Computed values

Formula & Space group & Case & Functional & Remark & Result & expt. \\
\hline
SrAgP & P$\bar{6}$m2, No. 187 & using the SrPdP cell parameters & DFT-PBEsol & - & computed E$_g$ 0.00 eV & - \\
1T-NbSe2 & P-3m1 & at 8 GPa & DFT (LDA) & - & lowest ω$_{opt}$(Γ) (< 0 if imaginary) 165.8 cm-1 & - \\
VGeP & I4mm & - & PET-OMAD-S (machine-learned potential) & - & elastic stiffness coefficient c$_{44}$ 132.4 GPa; VRH Poisson's ratio 0.158; longitudinal acoustic velocity (polycrystalline average) 7.119 km s⁻¹; transverse sound velocity v$_t$ of the polycrystalline aggregate 4.538 km s⁻¹; θ$_D$^el 629.5 K & - \\
ScPt$_2$Zn$_3$ & P6/mmm, No. 191 & - & DFT-PBEsol & - & formation energy -0.66 eV atom⁻¹ & - \\
YAlN$_2$ & P3m1, No. 156 & - & DFT-PBEsol & - & formation energy -1.33 eV atom⁻¹ & - \\
CsGaSbH & P3m1, No. 156 & - & DFT (LDA) & - & bulk modulus 31 GPa & - \\
NaRbAu$_2$ & P4/mmm, No. 123 & - & AM05 & - & density of states within about 0.2 eV of the Fermi energy 0.128 states/eV per atom & - \\
TiNb$_2$ & Cmmm, No. 65 & - & PET-OMat-S (machine-learned potential) & - & lowest ω$_{opt}$(Γ) (< 0 if imaginary) 76.11 cm-1 & - \\
Mg$_2$Cd$_3$S$_5$ & R3m, No. 160 & - & SCAN & - & computed E$_g$ 2.09 eV & - \\
Li$_2$Ga$_2$SSe$_3$ & C2, No. 5 & - & DFT-PBEsol & - & formation energy -0.93 eV atom⁻¹ & - \\
Ba3CaSbTe2Cl & Immm & - & PET-MAD-S 1.6 (machine-learned potential) & - & volume per atom 39.7 Å³/atom & - \\
Mg$_2$ZnCdO$_4$ & I$\bar{4}$, No. 82 & - & MACE-MPA-0 (machine-learned potential) & - & transverse sound velocity v$_t$ of the polycrystalline aggregate 2.761 km s⁻¹; θ$_D$^el 389.9 K & - \\
MgZnO$_2$ & P4/mmm, No. 123 & - & SCAN+rVV10 & - & volume per atom 9.4 Å³/atom & - \\
Zn$_2$Cd$_2$STe$_3$ & C2, No. 5 & - & DFT-r2SCAN & - & electron effective mass m* 0.11 m_0 & - \\
LuSbO$_4$ & I4$_1$/a, No. 88 & - & r2SCAN+D3(BJ)-ATM & without LO-TO splitting & top zone-centre optical mode 746 cm-1 & - \\
TlO$_3$Br & R3m, No. 160 & - & DFT-PBEsol & - & static relative permittivity 17.7 & - \\
Cd3Mg2Te5 & Imm2 & - & DFT-r2SCAN & - & computed smallest direct gap 1.757 eV & Cd0.6Mg0.4Te (alloy, F-43m): band gap = 2.35 eV (film, 5 K) \\
C54-TiSi$_2$ & - & +1.2% [100] uniaxial strain & DFT-r2SCAN & - & longest Si–X distance (X = first-shell neighbor) 2.812 angstrom; average lateral strain -0.147 % & - \\
Ba$_2$AgGa & R3m, No. 160 & - & DFT-r2SCAN & - & ρ 4.457 g/cm3; nearest-neighbor distance averaged over all atoms 3.093 angstrom; cell parameter a 4.756 angstrom; length of lattice vector c 25.80 angstrom; mean distance between the silver site and the 3 closest atoms 2.746 angstrom & - \\
H$_2$HgNCl & Pmma, No. 51 & -0.5% [010] uniaxial strain & MACE-MPA-0+D3(BJ) (machine-learned potential) & - & volume per atom 15.6 Å³/atom & - \\
SrLaI5 & C2/c & - & DFT-PBEsol & - & formation energy -1.77 eV atom⁻¹ & - \\
MnCuAl & P4/nmm & - & MACE-MPA-0 (machine-learned potential) & - & G$_{Hill}$ 69.50 GPa; VRH Young's modulus 181.1 GPa; elastic stiffness coefficient c$_{11}$ 211.1 GPa; elastic stiffness coefficient c$_{12}$ 95.86 GPa; elastic stiffness coefficient c$_{13}$ 145.1 GPa; elastic stiffness coefficient c$_{33}$ 195.9 GPa & - \\
Fe$_2$As$_2$O$_7$ & C2/m, No. 12 & - & DFT-HSE06 & doubtful: it relaxed to a cell whose proportions differ from the given one's by over 8%; without LO-TO splitting & top zone-centre optical mode 999 cm-1 & - \\
NiAg$_5$ & Cmmm, No. 65 & - & DFT-r2SCAN & without LO-TO splitting & top zone-centre optical mode 182 cm-1 & - \\